First-principles data

At the DFT (PBEsol) level, B2 CuZr (under uniaxial strain of +3% in the [111] direction) shows a lattice constant a of 3.238 Å, a density of 7.579 g/cm³, a mean distance to the nearest neighbour of 2.779 Å, a shortest distance from Cu to its first shell of neighbours of 2.779 Å, a longest distance from Cu to its first shell of neighbours of 2.878 Å and a mean transverse strain of -1.009 %. Experiment gives unstrained CuZr (amorphous, metallic glass) a density of 7.33 g/cm³. Experiment gives unstrained CuZr (Pm-3m) a = 3.262 Å (experimental value quoted from Pearson's handbook).

According to DFT-LDA, Mn3Pt2PdNi2 [Pmmm] has a net moment of 1.55 μB/atom.